First-principles data

Q: What does PBE0@PBE give for tetragonal lithium nitride hydride in #88 (ε_biax = -1% in the (100) plane)?
A: The computed bandgap is 3.72 eV.

Q: What does SevenNet-0 (machine-learned potential) give for monoclinic IrPt3Ni4Si8 in #6 (-0.8% uniaxial deformation along [100])?
A: The E_strained − E_unstrained is 0.269 meV per atom and the σ (uniaxial, tension positive) is -0.785 GPa.

Task: estimate the r2SCAN meta-GGA result for monoclinic In6AlAs7 in #8 (+0.8% uniaxial deformation along [100]).
Answer: largest In–ligand distance in the first coordination shell 2.660 Å and strain averaged over the two transverse directions -0.268 %

Task: estimate the MACE-MPA-0+D3(BJ) (machine-learned potential) result for tetragonal BaTiO3 in P4mm (+3% biaxial strain in the (110) plane, other dimensions held) (remark: without LO-TO splitting).
Answer: maximum zone-center phonon frequency (no LO-TO splitting) 575 cm^-1
In experiments on unstrained BaTiO3 (P4mm), the highest zone-centre phonon is 515 cm⁻¹ (single crystal, Raman).

Task: estimate the PET-MAD-S 1.6 (machine-learned potential) result for klockmannite cupric selenide (initial symmetry P63/mmc) (remark: doubtful: it includes the strain energy of another functional's geometry).
Answer: formation energy from the elements -0.18 eV/atom
Experimentally, CuSe (P63/mmc) has a formation enthalpy of -39.6 kJ/mol (at 298 K, by calorimetry).

Q: What does PBEsol+D3(BJ) give for orthorhombic Ga5AlP6 in #21?
A: The cell volume per atom is 20.1 A^3/atom.

Task: estimate the DFT (PBE) result for orthorhombic ordered Sn0.5Si0.5 in #24.
Answer: relative energy E_rel (reference: Pmma ordering) -28.42 meV per atom

Task: estimate the DFT-LDA result for rutile SnO2 in P42/mnm (+2.4% shear strain between [001] and [100]).
Answer: softest optical mode frequency at q = 0 (negative if unstable) 99.23 cm^-1

Task: estimate the AM05 result for Sr2SnTiO6 in P4/mmm.
Answer: cell volume per atom 12.7 A^3/atom

Q: What does DFT (PBEsol) give for tetragonal iron disilicide in #123?
A: The electronic DOS in a window of about ±0.2 eV centered on the Fermi energy is 0.361 states/eV per atom.

Q: What does PBE+D3(BJ) give for NiPS3 in C2/m (+1% biaxial strain in the (001) plane)?
A: The magnetic moment is 0.00 μB per atom.

Task: estimate the DFT (PBEsol) result for W3MoO12 in P4/mmm (-1% uniaxial strain along [001]) (remark: doubtful: the gap is so narrow that the bands may be inverted).
Answer: hole effective mass (harmonic mean over directions) 1.775 m0

Task: estimate the rVV10 result for trigonal ordered Zr0.75Ti0.25S1.25Se0.75 in #156.
Answer: computed minimum direct band gap 0.305 eV

Task: estimate the DFT (PBEsol) result for 3C-SiC in F-43m (+1.2% uniaxial strain along [001]).
Answer: softest optical mode frequency at q = 0 (negative if unstable) 780.0 cm^-1, mean clamped-ion dielectric constant 7.088, n_avg (long-wavelength limit, mean over directions) 2.662 and birefringence Δn (ne − no) 0.012
When unstrained SiC (3C, F-43m) is measured, the electronic permittivity is 6.52 (300 K). When unstrained SiC (cubic, F-43m) is measured, the refractive index is 2.6525 (at 589 nm, 300 K, high purity, defect free). When unstrained SiC (α (4H or 6H)) is measured, the size of the birefringence is 0.043 (single crystal, at 589 nm).

Task: estimate the DFT-LDA result for cubic RuFeNiAl in #216 (+1.6% uniaxial deformation along [111]).
Answer: magnetic moment 0.99 μB per atom

Q: What does DFT (PBE) give for orthorhombic Hf3V2Ru2In4 in #55?
A: The computed gap between occupied and unoccupied bands at the sampled k-points (may overestimate the band gap, reported as 0 below 0.1 eV) is 0.00 eV.

Q: What does r2SCAN meta-GGA give for cubic HfNiGe in #216 (ε_biax = +2% in the (001) plane) (remark: without LO-TO splitting)?
A: The maximum zone-center phonon frequency (no LO-TO splitting) is 237 cm^-1.

Task: estimate the DFT (PBE) result for orthorhombic Ba3LaBi2 in #71.
Answer: cell volume per atom 42.8 A^3/atom

Task: estimate the DFT-LDA result for trigonal HfSi3O8 in #156.
Answer: hole effective mass (harmonic mean over directions) 1.579 m0

Q: What does DFT (PBEsol) give for orthorhombic scandium orthotantalate in #36?
A: The a is 3.718 Å, the b-axis length is 15.72 Å, the lattice constant c is 5.199 Å, the volumetric mass density is 6.338 g cm⁻³ and the average nearest-neighbor distance is 1.957 Å.

Task: estimate the SCAN result for half-Heusler MnPdSb in #216 (spin-polarized, FM) (remark: doubtful: it includes the strain energy of another functional's geometry).
Answer: formation energy from the elements -0.52 eV/atom

Task: estimate the DFT (PBEsol) result for hexagonal hafnium(IV) silicate in #187 (ε_biax = -1.5% in the (0001) plane).
Answer: softest optical mode frequency at q = 0 (negative if unstable) -63.01 cm^-1, mean clamped-ion dielectric constant 2.247, n_avg (long-wavelength limit, mean over directions) 1.499 and birefringence Δn (ne − no) 0.014
When unstrained HfSiO4 (phase not stated) is measured, the electronic permittivity is 3.8.

Task: estimate the HSE03 result for trigonal Ge2As2Te5 in #164 (ε_biax = -1.2% in the (0001) plane).
Answer: computed bandgap 0.51 eV

Q: What does DFT (PBEsol) give for beta1-PdZn (-0.8% uniaxial deformation along [001])?
A: The cell volume per atom is 13.7 A^3/atom.
Experiment gives unstrained PdZn (P4/mmm) a volume of 14.06 Å³/atom (diffraction).